Within PBE+D3(BJ), Zn2STe (space group P3m1) (at 1.5 GPa) is found to have a calculated smallest valence-to-conduction band gap at the same k-point of 0.269 eV.

Within GW (G₀W₀@PBE), RbBr (space group Pm-3m, #221) (ε_biax = +2% in the (001) plane) is found to have a calculated smallest valence-to-conduction band gap at the same k-point of 6.807 eV. In the lab, unstrained RbBr (NaCl structure, Fm-3m) shows a band gap of 7.2 eV.

ordered Cd0.4Zn0.6S (space group R3m, #160) was studied in GGA-PBEsol, where its volume equals 21.4 Å³/atom.

ZrNb2Mo3Co7 (space group R3m, #160) was studied in SevenNet-l3i5 (machine-learned potential), where its shear modulus (VRH average) equals 66.86 GPa, its Hill-averaged Young's modulus equals 182.6 GPa, its c11 equals 318.9 GPa, its c12 equals 175.6 GPa, its c13 equals 176.3 GPa and its c33 equals 348.6 GPa.

HfZrSe4 (space group P-3m1) (+0.75% biaxial strain in the (0001) plane) was studied in PBE+D3(BJ) (remark: without LO-TO splitting), where its highest Γ-point phonon frequency equals 254 cm^-1.

Within GGA-PBE, orthorhombic ZnGeN2 (space group Pna21, #33) (ε_biax = +2.4% in the (010) plane) is found to have a lattice constant a of 5.643 Å, a b-axis length of 6.404 Å, a unit-cell edge length c of 5.375 Å, a density of 5.677 g/cm³, a mean NN distance of 1.933 Å and a minimum first-shell coordination distance d_min of N of 1.885 Å. As measured, ZnGeN2 (Pna21) has a = 5.467, b = 6.446, c = 5.191 Å (powder XRD, on the paper's own axes).

B2 TiRu (space group Pm-3m, #221) was studied in GGA-PBE, where its density equals 8.471 g/cm³, its mean NN distance equals 2.667 Å, its lattice constant a equals 3.079 Å and its mean distance between the titanium site and the 8 closest atoms equals 2.667 Å. In the lab, it shows a = 3.06 Å.

Within GGA-PBEsol, VP2 (space group C2/m, #12) is found to have a mean distance between the vanadium site and the 11 closest atoms of 2.585 Å.

Within r²SCAN, Mg2CdZnO4 (space group Pm) is found to have an effective mass of electrons of 0.29 m_0.

AuAg (space group R-3m) (started as CuPt type) was studied in GGA-PBE, where its average DOS within approximately ±0.2 eV of the Fermi level equals 0.280 states/eV per atom, its average Fermi velocity equals 13.37 10⁵ m/s and its total energy with respect to the R-3m structure equals -16.84 meV per atom.

Within r²SCAN, LiNbSe3 (space group C2, #5) is found to have an average DOS within approximately ±0.4 eV of the Fermi level of 0.306 states/eV per atom and a configurational energy (C2/m ordering taken as zero) of 54.16 meV per atom.

Within GGA-PBEsol, ordered Al0.5Ga0.5BN2 (space group Amm2, #38) is found to have a frequency of the lowest Γ-point optical mode (negative values denote imaginary frequencies) of 196.8 cm^-1, an average electronic part of the relative permittivity of 5.159 and a zero-frequency electronic refractive index (directional average) of 2.271.